{"compound": "Ti₆MoIr", "space_group": "No. 200", "method": "DFT-r2SCAN", "density ρ [g/cm³]": 7.46, "signed distance to the hull of all other phases (positive above) [meV atom⁻¹]": 102, "cohesive energy per atom [eV/atom]": 5.35, "total density of states (TDOS) at EF [per eV per atom]": 1.60}
{"compound": "CuMnO3", "space_group": "Cmmm", "method": "DFT-r2SCAN", "density ρ [g/cm³]": 5.72, "signed distance to the hull of all other phases (positive above) [meV atom⁻¹]": 23, "cohesive energy per atom [eV/atom]": 4.61, "total density of states (TDOS) at EF [per eV per atom]": 0.05}
{"compound": "CoFeCrO₄", "space_group": "No. 74", "method": "r2SCAN+U", "highest magnetic moment on any atom [Bohr magnetons]": 3.73, "magnetization [T]": 0.16, "magnetic energy difference ΔE = E_other − EFM (lowest-energy other order) [meV per magnetic atom]": -147.8, "experimental value": "CoFeCrO4 (spinel, Fd-3m): saturation moment per atom 0.143 μB"}
{"compound": "BaRuO₄", "space_group": "No. 4", "method": "DFT-r2SCAN", "formation enthalpy [eV/atom]": -1.81}
{"compound": "LiGeSiN3", "space_group": "Cc", "method": "DFT-r2SCAN", "density ρ [g/cm³]": 4.00, "signed distance to the hull of all other phases (positive above) [meV atom⁻¹]": 4, "cohesive energy per atom [eV/atom]": 4.97}
{"compound": "Bi₂ZnTiO₆", "space_group": "No. 107", "method": "HSE06+D3", "formation enthalpy [eV/atom]": -1.83}
{"compound": "LiBaAs", "space_group": "No. 194", "method": "the RPA on formation and cohesion (on PBEsol's orbitals)", "RPA formation energy [eV/atom]": -1.15, "E_coh (RPA) [eV/atom]": 3.17}
{"compound": "La₂BiAs", "space_group": "No. 166", "system": "compare: mixture", "method": "PBEsol against the same mixture", "E(compound) − E(competing-phase mixture) in PBEsol [meV atom⁻¹]": 19}
{"compound": "MnAl2Te4", "space_group": "I-42m", "method": "r2SCAN+rVV10", "density ρ [g/cm³]": 4.71, "signed distance to the hull of all other phases (positive above) [meV atom⁻¹]": 10, "cohesive energy per atom [eV/atom]": 3.53}
{"compound": "Rb₂Pt₃S₄", "space_group": "No. 69", "method": "r2SCAN+rVV10", "density ρ [g/cm³]": 6.68, "signed distance to the hull of all other phases (positive above) [meV atom⁻¹]": 16, "cohesive energy per atom [eV/atom]": 4.42}
{"compound": "EuNi₄Cu", "space_group": "No. 187", "method": "DFT-r2SCAN", "density ρ [g/cm³]": 8.97, "signed distance to the hull of all other phases (positive above) [meV atom⁻¹]": 2, "cohesive energy per atom [eV/atom]": 4.24, "total density of states (TDOS) at EF [per eV per atom]": 1.20}
{"compound": "CaSc₃O₅", "space_group": "No. 12", "method": "DFT-PBE", "magnetic moment per atom [μ_B/atom]": 0.00}
{"compound": "Cs₂Ba₃S₄", "space_group": "No. 12", "method": "r2SCAN+rVV10", "magnetic moment per atom [μ_B/atom]": 0.00}
{"compound": "CsLiSO₄", "space_group": "No. 216", "method": "DFT-r2SCAN", "formation enthalpy [eV/atom]": -2.02}
{"compound": "NaCu₅S₃", "space_group": "No. 182", "method": "DFT-PBE", "formation enthalpy [eV/atom]": -0.36}
{"compound": "MnTi₂Cl₆", "space_group": "No. 12", "method": "r2SCAN+U+rVV10", "computed electronic band gap [eV]": 2.12}
{"compound": "KBe₄AsSe₃", "space_group": "No. 38", "method": "DFT-r2SCAN", "computed electronic band gap [eV]": 2.84}
{"compound": "Ac2ThO4Br2", "space_group": "P-3m1", "method": "r2SCAN+rVV10", "formation enthalpy [eV/atom]": -3.50}
{"compound": "RbBBrF₃", "space_group": "No. 12", "method": "DFT-r2SCAN", "ε_elec from r2SCAN": 2.14}
{"compound": "Zr3Fe4Ge4", "space_group": "I4/mmm", "system": "double counting: fixed, kelvin: 600", "method": "PBEsol+DMFT at 600 K with a fixed double counting", "magnetic-ion contribution to the states at the poorer edge of the DMFT gap (0 if there is no gap or a wide band sets it) [%]": 0.0}
{"compound": "Na₆CeO₅", "space_group": "No. 107", "method": "r2SCAN+rVV10", "magnetic moment per atom [μ_B/atom]": 0.00}
{"compound": "PSF₃", "space_group": "No. 14", "method": "r2SCAN+D4", "density ρ [g/cm³]": 2.20, "signed distance to the hull of all other phases (positive above) [meV atom⁻¹]": -39}
{"compound": "Li3BN2", "space_group": "R-3m", "method": "DFT-r2SCAN", "cell volume per atom [A^3/atom]": 9.1, "experimental value": "Li3BN2 (P42/mnm): volume 9.45 Å³/atom (diffraction)"}
{"compound": "Mg₂CdBi₂", "space_group": "No. 160", "method": "DFT-r2SCAN", "cell volume per atom [A^3/atom]": 32.1}